Formula & Symmetry & System & Theory & Remark & Result & observed \\
\hline
CsRbHfCl4Br2 & I-4m2 & - & hybrid DFT (HSE06) & - & ΔH$_f$ -2.07 eV per atom & - \\
Ti$_5$VNiPd & #25 & - & PET-OMat-S (machine-learned potential) & - & volume per atom 15.2 A^3/atom & - \\
InAl$_4$As$_4$Sb & #160 & - & DFT (LDA) & - & ΔH$_f$ -0.36 eV per atom & - \\
Ta$_2$Se & #129 & ε_[100] = +1.6%, uniaxial & r2SCAN+D3(BJ) & - & softest optical mode frequency at q = 0 (negative if unstable) 44.01 cm^-1 & - \\
InAu$_2$Sb & #6 & ε_[010] = +0.75%, uniaxial & DFT (PBEsol) & without LO-TO splitting & highest phonon wavenumber at q = 0 (without LO–TO splitting) 141 cm^-1 & - \\
AlB2-type hafnium diboride & #191 & +2.25% biaxial strain parallel to (10$\bar{1}$0) & PET-MAD-S 1.6 (machine-learned potential) & - & volume per atom 10.2 A^3/atom & unstrained HfB2 (P6/mmm): volume = 9.90 Å³/atom (diffraction) \\
cesium peroxide & #64 & ε_[010] = +0.75%, uniaxial & DFT (r2SCAN) & - & volume per atom 26.3 A^3/atom & unstrained CsO (Immm): volume = 26.11 Å³/atom (diffraction) \\
NaScAg$_2$Cl$_6$ & #146 & -0.75% biaxial strain parallel to (0001) & DFT (PBEsol) & - & volume per atom 23.1 A^3/atom & - \\
CuSb$_2$ & #58 & - & DFT (r2SCAN) & - & volume per atom 23.1 A^3/atom & - \\
K2MoF5 & P4/mmm & - & DFT (PBEsol) & not the ground state; doubtful: two programs disagree under PBEsol & softest optical mode frequency at q = 0 (negative if unstable) -60.99 cm^-1 & - \\
Ir$_3$PtGe$_4$ & #123 & - & DFT (r2SCAN) & - & ΔH$_f$ 0.08 eV per atom & - \\
Zn3Cd2In2S8 & F222 & -2.4% biaxial strain in the (001) plane & hybrid DFT (HSE06) & - & maximum first-shell Zn–neighbour separation r$_{max}$ 2.426 Å; out-of-plane strain normal to (001) 2.729 % & - \\
Zn2HgGe3As6 & C2 & - & SevenNet-0 (machine-learned potential) & - & ΔH$_f$ -0.10 eV per atom & - \\
Hf2SnGeO8 & Cmm2 & - & LMBJ & - & hole eff. mass (directional harmonic avg.) 2.190 m_e & - \\
TiIn$_3$ & #139 & - & HISS & - & softest optical mode frequency at q = 0 (negative if unstable) 81.57 cm^-1 & - \\
Na$_2$Te$_5$ & #12 & - & WC & - & N(E) within ~0.2 eV of E$_F$ 0.099 states/eV per atom & - \\
BeZnSeTe & #25 & ε_[001] = +2.4%, uniaxial & WC & - & theoretical minimum direct band gap 1.306 eV & - \\
TiNb$_2$WN$_4$ & #25 & - & DFT (r2SCAN) & - & ΔH$_f$ -1.19 eV per atom & - \\
TaW$_2$Mo$_2$C$_5$ & #156 & - & MACE-MPA-0 (machine-learned potential) & - & volume per atom 10.5 A^3/atom & - \\
Ge$_5$SSe$_2$Te$_2$ & #8 & - & DFT (PBEsol) & - & ΔH$_f$ -0.18 eV per atom & - \\
CuIn$_2$PSe$_2$ & #119 & - & DFT (PBEsol) & without LO-TO splitting & highest phonon wavenumber at q = 0 (without LO–TO splitting) 312 cm^-1 & - \\
MgSc$_2$GeO$_6$ & #148 & - & DFT (r2SCAN) & without LO-TO splitting & highest phonon wavenumber at q = 0 (without LO–TO splitting) 710 cm^-1 & - \\
YCdInO$_4$ & #160 & - & AM05 & - & theoretical energy band gap 1.01 eV & - \\
Ga$_2$SnPbSe$_2$ & #160 & - & rVV10 & doubtful: the cells may differ in a second way, such as a distortion that only some of them made, so their differences needn't come from the stated change & softest optical mode frequency at q = 0 (negative if unstable) 18.60 cm^-1 & - \\
Mg$_6$S$_5$Se & #12 & - & PET-OMAD-S (machine-learned potential) & - & Hill-averaged shear modulus G$_H$ 49.43 GPa; E$_{VRH}$ 118.9 GPa; Hill-averaged Poisson ratio 0.203; polycrystalline P-wave velocity 6.664 km s⁻¹; polycrystalline transverse sound velocity 4.070 km s⁻¹; Debye temperature from elastic constants 511.9 K & - \\
Ti$_6$C$_3$N$_2$ & #12 & - & WC & doubtful: it includes the strain energy of another functional's geometry & ΔH$_f$ -1.47 eV per atom & - \\
MgCdHgZnS$_4$ & #6 & - & DFT (PBEsol) & - & volume per atom 22.8 A^3/atom & - \\
Co$_3$CdN & #221 & - & PBEsol+DMFT & - & maximum dynamically screened moment of a d shell in the paramagnetic state 0.782 μB; largest instantaneous d-electron local moment 1.544 μB; quasiparticle mass enhancement 2.844 & - \\
In$_2$AlGaAs$_2$Sb$_2$ & #6 & -1.5% biaxial strain parallel to (001) & PET-OMAD-S (machine-learned potential) & - & E$_{strained}$ − E$_{unstrained}$ 3.952 meV/atom; direction-averaged in-plane stress σ$_{ip}$ (positive for tension) -1.489 GPa & - \\
cesium orthoborate & #176 & - & DFT (PBEsol) & - & volume per atom 28.8 A^3/atom & - \\
Hg2Zn3Se4Te & R3m & at 4 GPa & Stillinger-Weber (force field) & - & softest optical mode frequency at q = 0 (negative if unstable) 32.69 cm^-1 & - \\
Y2SnS & R-3m & on the lattice of Y2GeS & HSEsol & - & softest optical mode frequency at q = 0 (negative if unstable) 147.7 cm^-1 & - \\